Calculations on Zr2VS4Te2 (Cm, no. 8) (+1.5% shear strain between [010] and [001]) with HSE06+D3(BJ) yield a net magnetic moment μ of 0.20 Bohr magnetons per atom. With r²SCAN, we obtain for MnCN2 (R-3m) a net magnetic moment μ of 0.00 Bohr magnetons per atom. With r2SCAN+SOC, we obtain for Ni3Cd (I4/mmm, no. 139) (on the lattice of Ni3Ga) a net magnetic moment μ of 0.32 Bohr magnetons per atom. With HSE, we obtain for FeSbO4 (I41md) (remark: doubtful: a missing or small moment may come from starting with too little spin, or none) a net magnetic moment μ of 0.50 Bohr magnetons per atom. Calculations on Ni7Pd2 (P-62m) with r²SCAN yield a net magnetic moment μ of 0.67 Bohr magnetons per atom. With mBEEF, we obtain for Ca2FeMoO6 (I4/m) (on the lattice of Sr2FeMoO6) a net magnetic moment μ of 0.40 Bohr magnetons per atom. Experiment gives unstrained Ca2FeMoO6 (monoclinic double perovskite, P21/c) a saturation moment per atom of 0.37 μB (ceramic, SQUID magnetometry). With SOGGA11, we obtain for Sr2Fe3O5 (Cmmm) (spins alternating (100) planes) a net magnetic moment μ of 0.00 Bohr magnetons per atom. With WC, we obtain for Y2FeO4 (I4/mmm) (at 6 GPa) a net magnetic moment μ of 0.37 Bohr magnetons per atom. Calculations on NiCo2TiO6 (R3, no. 146) with GGA-PBEsol yield a net magnetic moment μ of 0.20 Bohr magnetons per atom. Calculations on Fe3Sn2 (R-3m) (at 6 GPa) with GGA-PBEsol yield a net magnetic moment μ of 1.16 Bohr magnetons per atom. When Fe3Sn2 (R-3m) is measured, the net moment is 1.26 μB/atom (roughly, at 5 K, by magnetometry, on a single crystal). Calculations on BaAg2CuF8 (I-4) with r²SCAN yield a net magnetic moment μ of 0.08 Bohr magnetons per atom. Calculations on B20 manganese monogermanide (-2% biaxial strain in the (111) plane) with GGA-PBEsol yield a net magnetic moment μ of 0.83 Bohr magnetons per atom. In the lab, unstrained MnGe (B20, P213) shows a saturation moment per atom of 0.95 μB (in a saturating field, 5 K, approximate; field-induced technical saturation above about 13 T, helimagnet, magnetization curves). Calculations on Li4CoSn2S7 (C2, no. 5) with mBEEF yield a net magnetic moment μ of 0.21 Bohr magnetons per atom. Calculations on Mn6FeInO2 (Fm-3m, no. 225) with HSE yield a net magnetic moment μ of 2.72 Bohr magnetons per atom. Calculations on La2VNiO6 (R-3, no. 148) (+1% biaxial strain in the (0001) plane) with r²SCAN (remark: not the ground state) yield a net magnetic moment μ of 0.30 Bohr magnetons per atom. Calculations on V2GaCl6 (C2/m, no. 12) with r2SCAN+rVV10 yield a net magnetic moment μ of 0.56 Bohr magnetons per atom. With TM, we obtain for Fe3PtNi4 (C2/m, no. 12) (-4.5% biaxial strain in the (010) plane) a net magnetic moment μ of 1.41 Bohr magnetons per atom. Calculations on SrMoF6 (R-3m) with MS-B86bl yield a net magnetic moment μ of 0.25 Bohr magnetons per atom. Calculations on Mn2Ga3 (P-3m1, no. 164) (-3.6% biaxial strain in the (0001) plane, other dimensions held) with GGA-PBEsol yield a net magnetic moment μ of 0.60 Bohr magnetons per atom. With r²SCAN, we obtain for PuOs2Ge2 (I4/mmm, no. 139) a net magnetic moment μ of 1.11 Bohr magnetons per atom. Calculations on CsVCl3 (P63/mmc) (+0.5% biaxial strain in the (0001) plane) with vdW-DF2 (remark: doubtful: the run may have ended in a false, metastable or unconverged electronic or spin state) yield a net magnetic moment μ of 0.45 Bohr magnetons per atom. Calculations on Ta2FeCo2 (Immm, no. 71) with SCAN+rVV10 yield a net magnetic moment μ of 0.59 Bohr magnetons per atom. Calculations on HfZrIr2Co2In2 (P-4m2) with DFT-LDA yield a net magnetic moment μ of 0.22 Bohr magnetons per atom. With mBEEF, we obtain for Mn2CoGe (F-43m, no. 216) (at 12 GPa) (remark: doubtful) a net magnetic moment μ of 0.75 Bohr magnetons per atom. Experimentally, Mn2CoGe (F-43m) at ambient pressure has a saturation moment per atom of 0.7475 μB (polycrystal, 5 K, SQUID).